r2SCAN predicts that Mo3Zn2N (P4132) has a ΔVZP/V_static of 0.46 % of volume, a V(300 K) of 13.06 A^3/atom, a crystal density (300 K) of 9.16 g cm⁻³, a bulk modulus K0 in the static approximation of 241 GPa, a bulk modulus at 0 K of 237 GPa and a bulk modulus at 300 K of 232 GPa. r2SCAN gives Ta3AlC2 (P63/mmc) a ΔVZP/V_static of 0.48 % of volume, a V(300 K) of 13.31 A^3/atom, a crystal density (300 K) of 12.35 g cm⁻³, a bulk modulus K0 in the static approximation of 236 GPa, a bulk modulus at 0 K of 232 GPa and a bulk modulus at 300 K of 229 GPa. Measurements on it find a volume of 13.18 Å³/atom (293 K, diffraction) and a density of 12.2 g/cm³ (theoretical density from lattice parameters). r2SCAN gives NbNiGe (#62) a ΔVZP/V_static of 0.39 % of volume, a V(300 K) of 14.26 A^3/atom, a crystal density (300 K) of 8.70 g cm⁻³, a bulk modulus K0 in the static approximation of 202 GPa, a bulk modulus at 0 K of 199 GPa and a bulk modulus at 300 K of 195 GPa. r2SCAN predicts that Ni3Pt (#139) has a ΔVZP/V_static of 0.46 % of volume, a V(300 K) of 12.00 A^3/atom, a crystal density (300 K) of 12.84 g cm⁻³, a bulk modulus K0 in the static approximation of 224 GPa, a bulk modulus at 0 K of 219 GPa and a bulk modulus at 300 K of 213 GPa. r2SCAN predicts that gamma-Nb4N3 has a ΔVZP/V_static of 0.55 % of volume, a V(300 K) of 12.00 A^3/atom, a crystal density (300 K) of 8.18 g cm⁻³, a bulk modulus K0 in the static approximation of 299 GPa, a bulk modulus at 0 K of 293 GPa and a bulk modulus at 300 K of 289 GPa. When NbN0.75 (alloy, γ, I4/mmm) is measured, the density is 8.32 g/cm³ (pycnometric). r2SCAN gives bcc elemental chromium a ΔVZP/V_static of 0.71 % of volume, a V(300 K) of 13.16 A^3/atom, a crystal density (300 K) of 6.56 g cm⁻³, a bulk modulus K0 in the static approximation of 105 GPa, a bulk modulus at 0 K of 102 GPa and a bulk modulus at 300 K of 99 GPa. Measurements on it find a volume of 11.99 Å³/atom (diffraction), a density of 7.19 g/cm³ (at STP) and a bulk modulus of 160 GPa (298 K). r2SCAN gives LaFe2P2 (I4/mmm) a ΔVZP/V_static of 0.54 % of volume, a V(300 K) of 17.11 A^3/atom, a crystal density (300 K) of 6.07 g cm⁻³, a bulk modulus K0 in the static approximation of 93 GPa, a bulk modulus at 0 K of 91 GPa and a bulk modulus at 300 K of 89 GPa. r2SCAN predicts that SmAg2In (Fm-3m) has a ΔVZP/V_static of 0.34 % of volume, a V(300 K) of 22.01 A^3/atom, a crystal density (300 K) of 9.07 g cm⁻³, a bulk modulus K0 in the static approximation of 82 GPa, a bulk modulus at 0 K of 81 GPa and a bulk modulus at 300 K of 76 GPa. As measured, SmAg2In (Fm-3m) has a volume of 21.45 Å³/atom (diffraction). r2SCAN gives Ti2GeSi3 (#20) a ΔVZP/V_static of 0.64 % of volume, a V(300 K) of 14.60 A^3/atom, a crystal density (300 K) of 4.79 g cm⁻³, a bulk modulus K0 in the static approximation of 139 GPa, a bulk modulus at 0 K of 136 GPa and a bulk modulus at 300 K of 133 GPa.